crystal & space group & experiment & theory & remark & K_0 [GPa] \\
\hline
Mg₂Se₅TeZn₄ & P3 & - & DFT-HSE06 & - & 54 \\
CdSe₅Sn₄ & I4/m & - & PET-OMAD-S (machine-learned potential) & - & 54 \\
MgCoMn3O8 & P63mc & - & DFT-r2SCAN & not the ground state & 168 \\
SrMgPd2Ga & I-4m2 & - & PET-OMAD-S (machine-learned potential) & - & 72 \\
La₃MgO & Pm-3m & - & DFT-PBEsol & - & 61 \\
CaGaN & P4/nmm & - & DFT-r2SCAN & - & 84 \\
V2FePd5 & I4/mmm & - & SevenNet-0 (machine-learned potential) & - & 165 \\
YIn2GaN4 & Pm & - & PET-OMAD-S (machine-learned potential) & - & 133 \\
Ga₂MgSSeTe₂ & P1 & - & DFT-PBEsol & - & 34 \\
Ba₂Br₆Sr & P-62m & - & DFT-PBEsol & - & 34 \\
La2AuZn & Pm & - & MACE-MPA-0 (machine-learned potential) & doubtful & 50 \\
HgMgTe₂ & C2/m & - & DFT-PBEsol & - & 22 \\
As₃Cd₂KMg₂ & R-3m & - & SevenNet-l3i5 (machine-learned potential) & - & 33 \\
Pd9InSn2 & P-3m1 & - & PET-OMat-S (machine-learned potential) & - & 143 \\
ZrTi5Sn2 & I4/mmm & - & SevenNet-l3i5 (machine-learned potential) & - & 109 \\
Cd₃Ge₂MgRh₄ & Cm & - & PET-OMat-S (machine-learned potential) & - & 100 \\
AlGeLa & I4₁md & - & PET-OMAD-S (machine-learned potential) & - & 73 \\
Br₄GaHg & P-1 & - & HSE06+D3(BJ) & - & 13 \\
Au₃Cu₂In & P-6m2 & - & DFT-PBEsol & - & 138 \\
La3PS2 & Immm & - & DFT-r2SCAN & - & 81 \\
InGa3AlN5 & Imm2 & - & DFT-PBEsol & - & 178 \\
As₃MgO₆Rb & R3 & - & DFT-PBEsol & - & 20 \\
CaV2O6 & C2/m & bulk modulus = 49.1 GPa (powder, high-pressure synchrotron X-ray diffraction) & DFT-PBEsol & - & 28 \\
KLiSbTl & R3m & - & AM05 & - & 16 \\
IrRh₂Ti₃ & P4/mmm & - & DFT-PBEsol & - & 223 \\
GaNiSc & P6₃/mmc & - & DFT-PBEsol & - & 117 \\
Al₄N₂PSb & Pm & - & SevenNet-0 (machine-learned potential) & - & 90 \\
Cs2HgClBr3 & Immm & - & DFT-PBEsol & - & 16 \\
TaNb3CN3 & P3m1 & - & DFT-PBEsol & - & 238 \\
BeCdSe₄Zn₂ & Pmm2 & - & DFT-PBEsol & - & 64 \\
AlMo₅PtRu & Pmm2 & - & PET-OMat-S (machine-learned potential) & - & 233 \\
BaGe₆Ir₂Sr & Amm2 & - & DFT-PBEsol & - & 94 \\